Computed values

D022 ZrAl3 by HSE06 hybrid DFT (remark: without LO-TO splitting) => ω_max(Γ) 345 cm⁻¹
BaGaAlSe4 (space group P4/nbm), +1.5% biaxial strain in the (001) plane by optPBE-vdW (remark: without LO-TO splitting) => ω_max(Γ) 375 cm⁻¹
Ga2AlPSb2 (space group #119) by DFT-LDA (remark: without LO-TO splitting) => ω_max(Γ) 295 cm⁻¹
MgAcGeBr (space group #166), at 1.5 GPa by HSE06+D3(BJ) (remark: without LO-TO splitting) => ω_max(Γ) 297 cm⁻¹
BaCaIrAgN (space group #74), +1% biaxial strain in the (001) plane, other dimensions held by r2SCAN meta-GGA (remark: without LO-TO splitting) => ω_max(Γ) 796 cm⁻¹
B4P2AsSb (space group #38) by DFT (PBEsol) (remark: without LO-TO splitting) => ω_max(Γ) 748 cm⁻¹
SrPbLaTaO6 (space group Cm), on the lattice of BaSrLaTaO6 by HSE06 hybrid DFT (remark: without LO-TO splitting) => ω_max(Γ) 768 cm⁻¹
Zr-Sn compound Zr3Sn (space group #194) by r2SCAN meta-GGA (remark: without LO-TO splitting) => ω_max(Γ) 203 cm⁻¹
CaRu2GeAs (space group I4mm), -0.5% biaxial strain in the (100) plane by DFT (PBEsol) (remark: without LO-TO splitting) => ω_max(Γ) 291 cm⁻¹
Al2S2ClBr (space group #8) by HSE06+D3 (remark: without LO-TO splitting) => ω_max(Γ) 572 cm⁻¹
Hf-V-Rh compound HfV2Rh9 (space group #164), +0.8% biaxial strain in the (0001) plane by DFT (PBEsol) (remark: without LO-TO splitting) => ω_max(Γ) 264 cm⁻¹
Mg-Hf-Ni-Pd compound Mg3Hf3NiPd5 (space group #35), at 8 GPa by r2SCAN meta-GGA (remark: without LO-TO splitting) => ω_max(Γ) 305 cm⁻¹
gold lead arsenide (AuPbAs) (space group #156) by r2SCAN meta-GGA (remark: without LO-TO splitting) => ω_max(Γ) 160 cm⁻¹
indium gallium aluminum antimonide (InGa2AlSb4) (space group #38), -2% biaxial strain in the (100) plane by DFT (PBEsol) (remark: without LO-TO splitting) => ω_max(Γ) 319 cm⁻¹
gold cadmium aluminum sulfide (AuCd2AlS4) (space group #121) by r2SCAN meta-GGA (remark: without LO-TO splitting) => ω_max(Γ) 424 cm⁻¹
chalcopyrite CuAlS2, -3% biaxial strain in the (110) plane by r2SCAN meta-GGA (remark: without LO-TO splitting) => ω_max(Γ) 464 cm⁻¹ [measured: unstrained CuAlS2 (I-42d): highest zone-centre phonon 446 cm⁻¹ (single crystal, 300 K, Raman scattering)]